Computed values

Formula; Space group; Case; experiment; Functional; Remark; Result
TiWO4; No. 65; -; -; optB88-vdW; -; volume 11.0 Å³ per atom
LiMnCu2F7; P-1; -; -; DFT (r2SCAN); -; magnetic moment 0.00 μB per atom
2H delafossite copper aluminum oxide; -; -2% biaxial strain in the (0001) plane; -; hybrid DFT (HSE06); -; calculated smallest direct gap 3.872 eV
AlGa2As3; No. 156; -; -; SevenNet-l3i5 (machine-learned potential); -; formation energy -0.40 eV per atom
Al3InNAs3; No. 8; +3% biaxial strain in the (001) plane; -; DFT (PBEsol); -; "lattice constant a 8.012 Å; lattice constant b 7.951 Å; lattice constant c 6.476 Å; density 4.393 g/cm³; mean distance to the nearest neighbour 2.180 Å; shortest distance from As to its first shell of neighbours 2.449 Å"
SnTa; No. 194; -; -; DFT (PBEsol); -; lowest optical phonon at the zone centre (negative if imaginary) -54.99 cm⁻¹
CdZnS2; P3m1; -3.6% uniaxial strain along [0001]; -; PET-OMat-S (machine-learned potential); -; "energy relative to the unstrained cell 8.372 meV/atom; uniaxial stress, positive in tension -3.128 GPa"
FeZnC2O6; No. 148; -; -; PET-OMat-S (machine-learned potential); without LO-TO splitting; highest zone-center phonon 1372 cm⁻¹
aluminum tantalate (AlTaO4); No. 65; -; AlTaO4 (C2/m): volume 11.73 Å³/atom (diffraction); LAK; -; volume 10.5 Å³ per atom
Ru2BaSrO6; No. 225; -; -; DFT (r2SCAN); doubtful; magnetic moment 0.48 μB per atom
Sn4TiS8Se2; No. 156; -; -; WC; doubtful: it includes the strain energy of another functional's geometry; formation energy -0.57 eV per atom
FeBiTe3; No. 221; -; -; PET-OMat-S (machine-learned potential); -; volume 26.8 Å³ per atom
AsAlO3; R3m; -; -; GW (G0W0@PBE); -; calculated smallest direct gap 6.389 eV
W4Te3S5; -; sheet, -1.5% biaxial strain in its plane; -; SCAN; -; density of states within about 0.2 eV of the Fermi level 0.235 states/eV per atom
Sr2TiSnO6; P4/mmm; on the lattice of Ba2TiSnO6; -; DFT (PBE); -; calculated band gap 2.12 eV
Zn3HgS3Se; No. 156; -; -; optB88-vdW; -; bulk modulus 61 GPa
ZrTiNbN3; Imm2; -0.75% uniaxial strain along [100]; -; DFT (PBE); -; "lattice constant a 3.098 Å; lattice constant b 4.435 Å; lattice constant c 9.466 Å; density 6.997 g/cm³; mean distance to the nearest neighbour 2.174 Å; shortest distance from Ti to its first shell of neighbours 2.122 Å"
GaTiLa2O6; No. 123; -; -; PET-OMat-S (machine-learned potential); -; "shear modulus (Hill average) 73.39 GPa; Young's modulus (Hill average) 193.1 GPa; elastic constant C11 304.9 GPa; elastic constant C12 107.3 GPa; elastic constant C13 114.5 GPa; elastic constant C33 288.4 GPa"
CrK2RbF6; No. 225; -; -; DFT (r2SCAN); -; magnetic moment 0.30 μB per atom
GeV2C2Sn; P3m1; -; -; rev-vdW-DF2; -; formation energy 0.29 eV per atom
TiNbRu2; P4/mmm; -0.75% uniaxial strain along [110]; -; PET-OMat-S (machine-learned potential); -; volume 15.3 Å³ per atom
rocksalt titanium nitride; -; -0.8% uniaxial strain along [001]; unstrained TiN (Fm-3m): volume 9.51 Å³/atom (diffraction); MEAM (force field); -; volume 9.5 Å³ per atom
SiGe; Pmma; -2.4% uniaxial strain along [001]; -; GW (G0W0@PBE); -; calculated smallest direct gap 0.870 eV
MoTiN2; No. 187; -; -; DFT (PBEsol); -; formation energy -1.16 eV per atom
Cr2Co2BaO8; No. 148; -; -; DFT (r2SCAN); -; largest spin moment on one atom 1.880 μB
Mo2W2S7Se; No. 156; -2% biaxial strain in the (0001) plane; -; DFT (LDA); -; electron effective mass 0.51 electron masses
V3C2; No. 62; -; -; MACE-MPA-0 (machine-learned potential); -; lowest optical phonon at the zone centre (negative if imaginary) 112.9 cm⁻¹
FeRuBi2O6; No. 146; +0.8% uniaxial strain along [0001]; -; DFT (PBEsol); doubtful; volume 12.2 Å³ per atom
TaBiSn2O6; No. 25; -; -; r2SCAN+rVV10; -; calculated band gap 1.84 eV
NbZr2HfO8; No. 166; at 2.5 GPa; -; DFT (PBEsol); -; change in volume -0.920 %
RuTiPb2O6; No. 123; -; -; DFT (PBE); doubtful; largest spin moment on one atom 0.528 μB
SrAg4P2; No. 166; -; -; MACE-MPA-0 (machine-learned potential); -; volume 20.2 Å³ per atom